Computed values

formula  space group  system  theory  remark  result  experiment
Cs2AgBiBr6  Fm-3m, cubic  pressurized to 4 GPa  TASK  -  electron effective mass 0.30 m_e  -
Ca2HgZn3O6  P3m1  -  r2SCAN meta-GGA  -  hole mass (harmonic mean over directions) 0.694 m_e  -
Y2SH4  R-3m  -  HSE06 hybrid DFT  doubtful: it includes the strain energy of another functional's geometry  formation energy -1.16 eV/atom  -
SiO2  Cc  +0.8% biaxial strain in the (010) plane  DFT (PBEsol)  -  volume 15.6 Å³/atom  unstrained SiO2 (Cc): volume = 14.74 Å³/atom (diffraction)
GaNbO4  Pnc2, orthorhombic  -  DFT (PBEsol)  -  longitudinal speed of sound in a polycrystal 6.897 km/s; transverse speed of sound in a polycrystal 3.416 km/s; elastic Debye temperature 519.3 K  -
AgMg2GaO4  I-42m  -  HSE06 hybrid DFT  -  calculated band gap 2.44 eV  -
Pt2B  Pnnm, orthorhombic  -  HSE06 hybrid DFT  -  density of states within about 0.2 eV of the Fermi level 0.181 states/eV per atom  -
rhombohedral Bi  -  +3% uniaxial deformation along [1-100], cell otherwise fixed  HSE06 hybrid DFT  -  density of states within about 0.2 eV of the Fermi level 0.054 states/eV per atom; energy relative to the unstrained cell 7.322 meV/atom; uniaxial stress, positive in tension 2.084 GPa  -